Calculated properties

compound, symmetry, case, method, remark, volume [Å³/atom], lab value
BaLaCoO4, I4mm, -, MACE-MPA-0 (machine-learned potential), -, 14.9, -
Rb2LiYF6, Fm-3m, -, N12, -, 15.4, -
LaInO3, P63/mmc, -, AM05, -, 15.5, "LaInO3 (Pnma): volume = 13.97 Å³/atom (295 K, diffraction)"
MgRh5, P-62m, (0001)-plane biaxial strain: +1%, N12, -, 14.2, -
MgIn2Se4, I-42m, -, WC, -, 27.7, -
Co4ZrTaSi4, Cmmm, (001)-plane biaxial strain: -1.6%, DFT (r2SCAN), -, 12.6, -
Ca3S2Se, P-3m1, (10-10)-plane biaxial strain: -3.6%, PET-MAD-S 1.6 (machine-learned potential), -, 23.0, -
Cu2CdSnTe4, I-42m, +1.6% [001] uniaxial strain, DFT (LDA), -, 28.4, -
InAl2N3, P-3m1, +2% [1-100] uniaxial strain, DFT (r2SCAN), -, 9.8, -
hcp Cd, P63/mmc, -, PET-OMat-S (machine-learned potential), doubtful: it relaxed to a cell whose proportions differ from the given one's by over 8%, 22.7, volume = 21.59 Å³/atom (diffraction)
Sc2AlN3, Immm, at a pressure of 4 GPa, DFT (r2SCAN), -, 10.3, -
Mg4ZnGa, P4/mmm, -, SevenNet-0 (machine-learned potential), -, 20.1, -
Heusler Co2MnGa, -, (111)-plane biaxial strain: -1%, PET-OMat-S (machine-learned potential), -, 11.4, -
SrScSb, I4/mmm, -, hybrid DFT (HSE06), -, 30.3, -
GeS2, I-42d, at a pressure of 2 GPa, PET-OMat-S (machine-learned potential), -, 23.1, GeS2 (I-42d) at ambient pressure: volume = 22.88 Å³/atom (diffraction)
delafossite ScCuO2, R-3m, +1.5% biaxial strain in the (11-20) plane, optB88-vdW, -, 13.2, unstrained ScCuO2 (R-3m): volume = 12.75 Å³/atom (diffraction)
VNb2Mn3, P4/mmm, -, hybrid DFT (HSE06), -, 13.3, -
CsRbSe, P4/nmm, -, MS-B86bl, -, 46.8, -
Al4NP2Bi, Pmm2, -, DFT-PBEsol, -, 19.5, -
HgBiSbF8, Cm, -, r2SCAN+SOC, -, 16.1, -
Al2O3, R3m, (0001)-plane biaxial strain: +3%, BLYP+D3(BJ), -, 9.6, unstrained Al2O3 (R-3c): volume = 8.50 Å³/atom (diffraction)
Ba2TaNbO6, Fm-3m, -, DFT (LDA), -, 13.2, -
Re3FeB4, Pm, -, BEEF-vdW, doubtful, 9.7, -
Hg4ZnS4Te, Imm2, -, Stillinger-Weber (force field), -, 25.4, -
IrRhAl4, C2/m, -, MACE-MPA-0 (machine-learned potential), -, 14.2, -
L12 Ag3In, -, -1% [111] uniaxial strain, LAK, "doubtful: the k-mesh, or the interpolation on it, may be too coarse", 20.5, unstrained Ag3In (Pm-3m): volume = 17.79 Å³/atom (diffraction)
ScTaO4, C2/m, -, DFT (r2SCAN), -, 13.7, -
SiGe, Imm2, -, GFN1-xTB (tight binding), -, 23.2, -
In4BrCl3, Cm, -, hybrid DFT (HSE06), -, 32.2, -
Hf3ZrC2N2, P4mm, -, MACE-MPA-0 (machine-learned potential), -, 12.2, -
Zn2CdAl2Se6, P1, -, DFT (LDA), -, 24.1, -
Ga4SnSb2Te, I-42m, -, PBEsol+D3(BJ), -, 28.1, -